crystal; symmetry; case; method; remark; result; lab value
antiferroelectric orthorhombic PbHfO₃; -; neutral lead vacancy (8-fold site), 40-atom host supercell; hybrid DFT (HSE06); -; "theoretical max. energy gap near EF 3.736 eV; theoretical E_gap (HOMO-LUMO) 0.000 eV"; undoped PbHfO3 (perovskite, Pbam): band gap 3.4 eV (optical measurement)
Pb2ZrTiO6; P4mm; Cl substituting for O (next to 1 Zr), 16.7% Cl; DFT (PBE); -; "theoretical max. energy gap near EF 1.954 eV; theoretical E_gap (HOMO-LUMO) 0.000 eV"; -
alpha-quartz SiO₂; P3₂21, No. 154; nitrogen on the oxygen site, site fraction 1/18; DFT (PBE); -; "theoretical max. energy gap near EF 3.951 eV; theoretical E_gap (HOMO-LUMO) 0.866 eV"; undoped SiO2 (quartz, P3121): band gap 9.0 eV (approximate)
cubic Li₃Bi; Fm3̄m, No. 225; calcium on the lithium site (next to 4 Bi and 4 Li), site fraction 1/24; DFT-LDA; doubtful; theoretical max. energy gap near EF 0.542 eV; undoped Li3Bi (Fm-3m): band gap 0.7 eV (thermal gap)